Formula & Space group & System & Theory & Result & experiment \\
\hline
AlB2-type chromium diboride & - & under biaxial strain of +1.5% in the (11-20) plane & HSE06 & electronic DOS in a window of about ±0.2 eV centered on the Fermi energy 0.175 states/eV per atom; spin polarization near EF 4.37 %; largest local spin magnetic moment μ_spin 2.515 Bohr magnetons; E(ε) − E(0) 6.271 meV atom⁻¹; mean biaxial stress (tension positive) 8.434 GPa & unstrained CrB2 (hexagonal C32 (AlB2-type), P6/mmm): ordered moment = 0.5 μB (single crystal, for Cr, neutron scattering) \\
Cu3Ga2 & C2/m & - & HISS+SOC & electronic DOS in a window of about ±0.2 eV centered on the Fermi energy 0.218 states/eV per atom & - \\
ordered W₀.₇₅Mo₀.₂₅ & Cmmm & - & MS-PBEl & electronic DOS in a window of about ±0.2 eV centered on the Fermi energy 0.468 states/eV per atom & - \\
B19 TiAu martensite & - & under biaxial strain of -1% in the (100) plane & AM05+SOC & electronic DOS in a window of about ±0.2 eV centered on the Fermi energy 1.116 states/eV per atom; largest local spin magnetic moment μ_spin 0.409 Bohr magnetons; highest atom-resolved orbital moment mL in absolute value 0.003 Bohr magnetons & TiAu (Pmma): ordered moment = 0.15 μB (for Ti, at 2 K, by neutron diffraction, on a polycrystal) \\